Simulation summary

Within GLLB-SC, SiGe₅N₈ (space group Pm) is found to have a computed band gap Eg of 4.18 eV. bulk Janus 3R-MoSSe was studied in DFT (LDA), where its conduction-band effective mass equals 0.58 m0. EuGdO₂ (space group R3m) was studied in DFT-PBE, where its cell parameter a equals 3.829 Å, its c equals 18.87 Å, its density equals 7.096 g/cc, its average nearest-neighbour interatomic distance equals 2.297 Å and its shortest interatomic distance d_min equals 2.242 Å. Within DFT-r2SCAN, BiMgLi₂ (space group P4/mmm) is found to have an incompressibility of 33 GPa. In the lab, AgGaSe2 (I-42d) shows a volume of 24.26 Å³/atom (diffraction). Within DFT-PBEsol, chalcopyrite AgGaSe2 (space group I-42d) is found to have a V/N of 24.3 Å3/atom. The (11-20) surface of L11 PtCu (space group R-3m) (6.8 Å film) was studied in DFT-PBE, where its average nearest-neighbour interatomic distance equals 2.594 Å, its slab thickness between the outermost nuclei equals 5.274 Å and its shortest interatomic distance d_min equals 2.578 Å. Within DFT (LDA), a 2D form of CuTe (copper(II) telluride) is found to have a DOS near EF (about ±0.4 eV) of 0.336 states/eV per atom. Within DFT-PBE, a 2D form of BiSbSeTe₂ is found to have a cell parameter a of 4.283 Å, a lattice parameter b of 7.436 Å and a z_max − z_min of the atomic positions of 7.203 Å. A (111)-oriented film of Bi₃Sr (roughly 12 Å in thickness, outermost Bi sites occupied by P) was studied in PBE+D3(BJ), where its work function Φ equals 3.73 eV. Within HSEsol, a sheet of TiCrS4 (space group P2/m) (2 layers) is found to have a computed band gap Eg of 0.00 eV. As measured, ZnS (F-43m) has a band gap of 3.54 eV (zincblende, 300 K, direct). zinc-blende ZnS (space group F-43m) was studied in HSE06@PBE, where its computed largest gap near EF equals 3.163 eV and its computed occupied-unoccupied gap equals 3.163 eV. The (010) surface of AlNbO₄ (aluminium niobate) (space group Cmmm) (9.7 Å thick layer) was studied in DFT-PBE, where its computed minimum direct band gap equals 1.422 eV. When Ga2Au (CaF2 type, Fm-3m) is measured, the band gap is 0 eV (a metal, no gap). Within DFT-PBEsol, Ga₂Au (space group I4/mcm) is found to have a computed band gap Eg of 0.00 eV. BiLiMg(110) surface (space group F4̄3m) (6.9 Å thick layer) was studied in PBE+D3(BJ) (remark: doubtful: it includes the strain energy of another functional's geometry), where its surface formation energy equals 0.70 J/m^2. The (100) surface of WMoSi4 (space group C2/m) (15.7 Å film) was studied in revPBE, where its work function Φ equals 4.40 eV. Within PW91, the (010) surface of MnFe3 (space group Cmmm) (5.9 Å film) (remark: doubtful) is found to have a DOS near EF (about ±0.2 eV) of 1.245 states/eV per atom, a DOS spin polarization near EF of -10.82 % and a largest atomic spin magnetic moment of 2.436 Bohr magnetons. monoclinic gallia(100) surface (12.1 Å thick layer) was studied in DFT-PBE, where its ionisation energy equals 7.03 eV. AlNiCuAg (space group F4̄3m) was studied in DFT-PBE, where its cell parameter a equals 6.017 Å. Y₆O₈Cl (space group P1) (far configuration) was studied in DFT-PBE, where its defect pairing energy (negative when pairing is favourable) equals 0.479 eV. Within DFT-PBEsol, InZnScO₄(112̄0) surface (space group R3m) (8.5 Å thick layer) is found to have a surface formation energy of 1.12 J/m^2. Measurements on Si (Fd-3m) find a band gap of 1.1 eV (crystalline). Si (silicon) was studied in PBEsol0, where its computed band gap Eg equals 1.88 eV. Within DFT-PBE, rock-salt lead(II) selenide(110) surface (6.6 Å thick layer) is found to have a work function Φ of 4.39 eV. Within DFT (LDA), tellurium-site bromine (BrTe) (next to 3 Zr) in TaZrTe₄ (space group P3̄m1) (25% Br substitution) is found to have a DOS near EF (about ±0.4 eV) of 0.505 states/eV per atom. Within DFT-PBEsol, the (001) surface of PdTe2 (space group Pa-3) (16.9 Å film) (remark: doubtful: it includes the strain energy of another functional's geometry) is found to have a surface formation energy of 0.47 J/m^2.